Simulation summary

With PBEsol, we obtain for Ba2YK5S6 (C2/m) a transverse speed of sound in a polycrystal of 1.608 km/s and an elastic Debye temperature of 166.5 K.
With r²SCAN+rVV10, we obtain for Nb2FePtSn2 (I-42d) a formation energy of -0.38 eV/atom.
With HSE06, we obtain for gold (Au) (biaxial ε∥ = -3%, (111) plane) a density of states within about 0.2 eV of the Fermi level of 0.230 states/eV per atom, a mean Fermi velocity of 16.53 10⁵ m/s and a mean in-plane stress, positive in tension of -6.419 GPa.
Calculations on Sn3Pb3Si2 (P3m1) (biaxial ε∥ = +1%, (0001) plane) with r2SCAN yield a lattice constant a of 4.567 Å, a lattice constant c of 14.95 Å, a density of 6.357 g/cm³, a mean distance to the nearest neighbour of 2.718 Å, a shortest distance from Si to its first shell of neighbours of 2.390 Å and a longest distance from Si to its first shell of neighbours of 2.390 Å.
Calculations on Sr3As2P (P-62m) with PBEsol yield a volume of 29.0 Å³/atom.
With HSE06, we obtain for Mg2NiSi (P63/mmc) a theoretical band gap of 0.00 eV.
Calculations on NaCuHgSnSSe3 (P1) with r2SCAN yield a density of 5.291 g/cm³, a mean distance to the nearest neighbour of 2.444 Å, a lattice constant a of 5.970 Å, a lattice constant b of 6.038 Å, a lattice constant c of 7.194 Å and a mean distance from Na to its 4 nearest neighbours of 2.756 Å.
Calculations on rhombohedral potassium niobate with PBEsol yield a volume of 12.8 Å³/atom. Experimentally, KNbO3 (P4mm) has a volume of 12.98 Å³/atom (diffraction).
Calculations on HfPt2Se5Te (P3m1) (biaxial ε∥ = -1.6%, (0001) plane) with r²SCAN+D3(BJ) yield a lowest optical phonon at the zone centre (negative if imaginary) of 18.48 cm⁻¹.
With AM05, we obtain for Ti6Ga2As (P-62m) a density of states within about 0.2 eV of the Fermi level of 0.825 states/eV per atom.
With HSE06, we obtain for TaSnS2Se2 (C2/m) a theoretical band gap of 0.00 eV.
Calculations on MgCd2S3 (P3m1) (biaxial ε∥ = -3%, (0001) plane) with HISS yield a theoretical band gap of 2.89 eV.
With HSE06, we obtain for KAgTe (P-6m2) a theoretical band gap of 1.16 eV.
Calculations on ThTlInF6 (P-6) (-1.5% biaxial strain in the (0001) plane) with r2SCAN yield a theoretical smallest direct gap of 2.736 eV.
Calculations on ZnHg3TeSe3 (Cm) with Stillinger-Weber (force field) yield a lowest optical phonon at the zone centre (negative if imaginary) of 63.50 cm⁻¹.
Calculations on Ti2SSe3 (Pm) (+1.5% uniaxial strain along [100]) with r²SCAN+D3(BJ) yield a volume of 21.5 Å³/atom.